formula, space group, functional, V/N [Å³ per atom], measured
bowieite (rhodium(III) sulfide), -, DFT-PBEsol, 15.3, volume 15.54 Å³/atom (diffraction)
La1 Rh1, Cmcm, r2SCAN+D4, 23.3, -